DFT results

Task: estimate the MACE-MPA-0 (machine-learned potential) result for VZrSiGe (Pmm2) (-2.4% biaxial strain in the (001) plane) (remark: doubtful: it relaxed to a cell whose proportions differ from the given one's by over 8%).
Answer: average volume per atom 16.6 Å^3/atom

Task: estimate the r2SCAN result for Si₄C (Cm).
Answer: average volume per atom 15.9 Å^3/atom

Task: estimate the PET-OMAD-S (machine-learned potential) result for AlGaO₃ (R3̄) (+2.4% uniaxial strain along [0001]).
Answer: average volume per atom 9.3 Å^3/atom

Task: estimate the LDA result for Sc₂Sb₂Se₃Te₃ (Cm).
Answer: average volume per atom 26.1 Å^3/atom

Task: estimate the SevenNet-0 (machine-learned potential) result for AlGa₂In₃N₆ (Cm) (+1% uniaxial strain along [001]).
Answer: average volume per atom 13.7 Å^3/atom

Task: estimate the RPBE result for Hf₂LaRbO₆ (P4/mmm).
Answer: average volume per atom 14.6 Å^3/atom

Q: What does revPBE give for fluorite-type CoSi2 (Fm-3m) (+0.5% biaxial strain in the (001) plane)?
A: The average volume per atom is 13.0 Å^3/atom.
In the lab, unstrained CoSi2 (Fm-3m) shows a volume of 12.87 Å³/atom (diffraction).

Task: estimate the vdW-DF-C09 result for InGaAsP (Cm).
Answer: average volume per atom 24.6 Å^3/atom

Task: estimate the PBEsol result for Ge₃Si (R3m).
Answer: average volume per atom 22.5 Å^3/atom

Task: estimate the PBE result for Ho10MnIn3 (P63/mmc).
Answer: average volume per atom 27.8 Å^3/atom

Q: What does PBE give for HfNbPb₂O₆ (P4/mmm) (remark: doubtful)?
A: The average volume per atom is 14.0 Å^3/atom.

Task: estimate the MS2 result for rock-salt InP (Fm3̄m).
Answer: average volume per atom 20.5 Å^3/atom
Experiment gives InP (F-43m) a volume of 25.03 Å³/atom (diffraction).

Task: estimate the MACE-MPA-0 (machine-learned potential) result for Al₂LuLaO₆ (P3̄m1).
Answer: average volume per atom 12.5 Å^3/atom

Q: What does PET-MAD-S 1.6 (machine-learned potential) give for Na6CS (P-6m2)?
A: The average volume per atom is 21.0 Å^3/atom.

Task: estimate the PBEsol result for zinc-blende BP (F-43m) (-1.5% uniaxial strain along [111]).
Answer: average volume per atom 11.4 Å^3/atom
Experiment gives unstrained BP (F-43m) a volume of 11.77 Å³/atom (diffraction).

Q: What does MACE-MPA-0 (machine-learned potential) give for Ca4CTeI2 (C2/m)?
A: The average volume per atom is 30.0 Å^3/atom.